Calculated properties

Compound	Symmetry	System	Functional	Cell volume per atom [A^3/atom]	lab value
monoclinic Ba2O6Ru	#12	-	r²SCAN	15.1	-
monoclinic Mg3MoN4	#12	-	r²SCAN	10.4	-
cubic antiperovskite Ba3OSn	-	-	r2SCAN+rVV10	32.2	volume = 32.34 Å³/atom (diffraction)
CoO2	Pbcn	-	r2SCAN+U	8.4	CoO2 (Cm): volume = 10.12 Å³/atom (diffraction)
Au5SbS4	Cm	-	r2SCAN+rVV10	22.9	-
tetragonal AlLa2N2O4Ta	#139	-	HSE	12.1	-
monoclinic BiMo3	#12	-	r2SCAN+rVV10	19.8	-
trigonal Cu3InZn3	#164	-	r²SCAN	14.2	-
monoclinic nickel titanium (TiNi)	#14	no spin	r²SCAN	13.3	TiNi (P21/m): volume = 13.68 Å³/atom (diffraction)
triclinic CoSb2Te5	#1	-	r2SCAN+rVV10	29.8	-
orthorhombic CuMgO6V2	#20	-	r2SCAN+U	12.8	-
tetragonal Dy2MoO5	#83	-	r²SCAN	13.1	-